Calculated properties

DFT-PBE predicts that wurtzite InSb in P63mc (+0.8% biaxial strain in the (0001) plane) has a volume of 37.0 Å³/atom. In the lab, unstrained InSb (F-43m) shows a volume of 34.12 Å³/atom (diffraction).